According to PBE, Cd3SeTe2 [C222] ((100)-plane biaxial strain: -3%) has a volume of 29.2 Å³/atom.
According to PBEsol, antifluorite Mg2Ge [Fm-3m] has a volume of 21.8 Å³/atom.
According to rVV10, In2B4N3Sb3 [P3m1] has a volume of 16.5 Å³/atom.
At the LDA level, SrSn2O3 [P4/nmm] shows a volume of 20.0 Å³/atom.
At the PBE level, InSi2N [P6_3/mmc] shows a volume of 15.1 Å³/atom.
According to PBE, ordered In0.5Al0.5Sb [P-4m2] has a volume of 33.3 Å³/atom.
According to revPBE, MnCd4Se5 [R3m] has a volume of 30.0 Å³/atom.
At the PET-OMat-S (machine-learned potential) level, Ti2CN [R-3m] (+1.2% uniaxial strain along [1-100]) shows a volume of 10.0 Å³/atom.
According to r²SCAN, Zn4CdMgO6 [P2/m] ((001)-plane biaxial strain: +1.6%) has a volume of 10.5 Å³/atom.
Experiment gives SnO (P4/nmm) a volume of 18.13 Å³/atom (296 K, diffraction). At the PBE level, SnO [Fm-3m] shows a volume of 16.8 Å³/atom.
When unstrained NiSi2 (Fm-3m) is measured, the volume is 13.17 Å³/atom (diffraction). According to PBEsol, fluorite-type NiSi2 (uniaxial [111] strain of -2%) has a volume of 13.0 Å³/atom.
Experimentally, CdS (P63mc) has a volume of 25.12 Å³/atom (diffraction). According to PBEsol, wurtzite CdS [P6_3mc] has a volume of 24.8 Å³/atom.